Computed values

Crystal	Space group	Case	Functional	Remark	Conduction-band effective mass [mₑ]	experimental value
RbLiO	P4/nmm, tetragonal	-	r2SCAN	-	0.48	-
cubic BAs	F-43m	+3% biaxial strain in the (001) plane	PBE+D4	-	0.30	-
HfNiGe	F-43m	-	r2SCAN	-	0.65	-
antifluorite Rb<sub>2</sub>S	Fm-3m, cubic	+2.25% uniaxial deformation along [001]	PBE+D4	-	0.34	-
C	Fd-3m	+1% biaxial strain in the (001) plane	LDA	-	0.40	unstrained C (diamond, Fd-3m): electron mass 0.386 m_e (single crystal, conductivity, time-resolved cyclotron resonance)
zincblende CdTe	-	(001)-plane biaxial strain: +3.6%, cell clamped out of plane	PBE	-	0.04	unstrained CdTe (zincblende, F-43m): electron mass 0.096 m_e (298 K)
zincblende BeTe	-	-	r2SCAN	-	0.36	-
Al<sub>3</sub>PAs<sub>2</sub>	P3m1, trigonal	(10-10)-plane biaxial strain: +2%, cell clamped out of plane	r2SCAN	doubtful	0.33	-
quartz (SiO<sub>2</sub>)	P3<sub>2</sub>21, trigonal	-	PBEsol	-	0.50	SiO2 (amorphous): electron mass 0.5 m_e (film, tunnelling effective mass, thermally grown thin oxide, Fowler-Nordheim tunnelling)
ZB InP	-	-1.2% uniaxial deformation along [111]	PBE+D3(BJ)	-	0.05	unstrained InP (F-43m): electron mass 0.077 m_e (conductivity)
w-AlN	-	at a pressure of 4.5 GPa	PBEsol	-	0.31	-
NaNbN<sub>2</sub>	R-3m, rhombohedral	-	r2SCAN	-	0.63	-
BN	F-43m	at 6 GPa	RPBE	-	0.39	-
LaScO<sub>3</sub>	P-6m2, hexagonal	-	LDA	-	0.51	-
CaSe	P6<sub>3</sub>/mmc, hexagonal	-	PBEsol	-	0.52	-
wurtzite ZnS	P6<sub>3</sub>mc, hexagonal	-	PBEsol	-	0.17	electron mass 0.28 m_e (experimental value quoted from Madelung's 1992 compilation)
YLuP2O8	I-4m2	-	PBEsol	-	0.49	-
sphalerite-type CdSe	-	under biaxial strain of +1% in the (001) plane	PBE	-	0.06	CdSe (F-43m): electron mass 0.119 m_e (film, doped, 10.5 nm, 4.2 K, cyclotron resonance)
HfSiC2	P3m1	+3% uniaxial strain along [1-100], other dimensions held	PBE	-	0.37	-
CaCAs2	R-3m	-	PBEsol	doubtful	0.93	-
iron pyrite (FeS<sub>2</sub>)	-	at a pressure of 5 GPa	PBEsol	doubtful: the gap is so narrow that the bands may be inverted	0.33	-
Ca<sub>2</sub>PI	R-3m, rhombohedral	under biaxial strain of -2.4% in the (11-20) plane	mBJ	doubtful	0.48	-
zinc-blende AlAs	F-43m	-1.2% uniaxial strain along [110]	PBEsol	doubtful	0.31	unstrained AlAs (F-43m): electron mass 0.35 m_e (density-of-states, approximate)
Al3NP2	Imm2	-	PBEsol	doubtful: the gap is so narrow that the bands may be inverted	0.34	-
LiZnP	F-43m, cubic	at a pressure of 8 GPa	PBEsol+D3(BJ)	-	0.31	-
CsK<sub>3</sub>Br<sub>4</sub>	Pm-3m, cubic	-	PBE	-	0.40	-
B1 MgS	-	-	revTPSS	-	0.35	-
O3-LiCoO2	-	at 15 GPa	PBEsol	-	1.60	-
InB<sub>3</sub>N<sub>4</sub>	P-43m, cubic	(001)-plane biaxial strain: +1.5%, cell clamped out of plane	GFN1-xTB (tight binding)	doubtful	0.66	-
antifluorite Na<sub>2</sub>Se	Fm-3m, cubic	-	mBJ	-	0.38	-
3C-SiC	F-43m	-1% uniaxial strain along [110]	PBE	-	0.29	unstrained SiC (cubic, F-43m): electron mass 0.345 m_e (average mass at X valley)
TiSiO<sub>4</sub>	I-4, tetragonal	keeping the GeSiO<sub>4</sub> lattice	r2SCAN	doubtful	4.00	-